We ran r²SCAN on SrLa2SnO6 [R3] (R3 order with 67% unlike pairs) (remark: doubtful: a label or description may not fit the structure that was computed) and found that its volume per atom is 15.6 Å^3/atom. We ran HSE on tetragonal MgCdS2 [P4/mmm, No. 123] and found that its volume per atom is 19.1 Å^3/atom. When cubic RhBiTe [P213, No. 198] (external pressure of 3 GPa) is calculated with r²SCAN, the volume per atom is 23.0 Å^3/atom. We ran GGA-PBEsol on rhombohedral Li2MgZnN2 [R3m, No. 160] and found that its volume per atom is 9.9 Å^3/atom. When F [Fmmm] is calculated with r2SCAN+D3(BJ), the volume per atom is 13.4 Å^3/atom. We ran GGA-PBEsol on orthorhombic MnFePtNi5 [Amm2, No. 38] (under uniaxial strain of +3% in the [100] direction) and found that its volume per atom is 11.5 Å^3/atom. When orthorhombic CoFe7B4 [Amm2, No. 38] (external pressure of 3 GPa) is calculated with SevenNet-0 (machine-learned potential), the volume per atom is 8.8 Å^3/atom. We ran r²SCAN on A15 Ta3Sn (-1% (110) biaxial strain) and found that its volume per atom is 18.5 Å^3/atom. Experimentally, unstrained Ta3Sn (Pm-3n) has a volume of 18.36 Å³/atom (diffraction). When monoclinic Mg2SbN3 [C2/c, No. 15] is calculated with HSE, the volume per atom is 12.6 Å^3/atom. When triclinic niobium trisulfide (-1.6% (001) biaxial strain) is calculated with rev-vdW-DF2, the volume per atom is 18.6 Å^3/atom. We ran r2SCAN+SOC on cubic Hf4Zr4Mo3WIr4 [P-43m, No. 215] (-1.5% (001) biaxial strain) and found that its volume per atom is 17.4 Å^3/atom. We ran r²SCAN on orthorhombic IrCo5Ni [Cmmm, No. 65] (+1% (100) biaxial strain) (remark: doubtful) and found that its volume per atom is 11.4 Å^3/atom.